Computed values

Experimentally, TaB2 (P6/mmm) has a formation enthalpy of -50.2 kcal/mol.
Task: estimate the r2SCAN-L result for AlB2-type tantalum diboride (P6/mmm).
Answer: E_f -0.60 eV/atom

As measured, Bi2Mo3O12 (P21/c) has a volume of 13.99 Å³/atom (diffraction).
Task: estimate the BLYP result for alpha-dibismuth trimolybdenum dodecaoxide (remark: it relaxed far from the starting structure).
Answer: volume 16.3 Å3/atom

In experiments on FeB (Pnma), the bulk modulus is 248 GPa (powder, X-ray diffraction in a diamond anvil cell to 24 GPa).
Q: What does revPBE+D3 give for beta-iron monoboride (Pnma)?
A: The bulk modulus is 311 GPa.

As measured, Na3AlF6 (P21/c) has a formation enthalpy of -3297 kJ/mol, or -3.417 eV/atom (cryolite, monoclinic, 298 K).
Task: estimate the BEEF-vdW, with its ensemble's spread result for alpha-sodium hexafluoroaluminate.
Answer: E_f -3.26 eV/atom